DFT results

| Formula | Space group | expt. | Functional | Remark | Formation energy per atom [eV per atom] |
|---|---|---|---|---|---|
| tungsten ruthenium nitride (WRuN) | P4/nmm | - | DFT (PBEsol) | - | -0.1 |
| Al2Sn | Fm-3m | - | r2SCAN+D3(BJ)-ATM | - | 0.4 |
| ScInAl2N4 | R3m | - | DFT (PBE) | doubtful: it includes the strain energy of another functional's geometry | -0.9 |
| β-lithium aluminide | Fd3̄m | formation enthalpy -13 kcal/mol (298 K) | DFT (PBE) | - | -0.2 |
| B1 lead(II) sulfide | - | formation enthalpy -100 kJ/mol (298 K) | WC | - | -0.6 |
| Heusler LiNi₂Sn | - | - | DFT-LDA | - | -0.3 |
| CaPd2P2 | I4/mmm | - | PET-OMAD-S (machine-learned potential) | - | -0.9 |
| ZrSiC₂ | P3m1 | - | DFT-LDA | - | 0.0 |
| VZrC2 | R-3m | - | DFT (PBEsol) | - | -0.6 |
| 3C-SiC | F-43m | formation enthalpy -65.3 kJ/mol (cubic, beta, 298.15 K) | DFT-LDA | - | -0.3 |
| L12 YPt₃ | Pm3̄m | formation enthalpy -347.6 kJ/mol (direct synthesis calorimetry) | DFT (PBEsol) | - | -1.0 |
| Ca4TeS3 | Pm-3m | - | DFT (PBE) | - | -2.0 |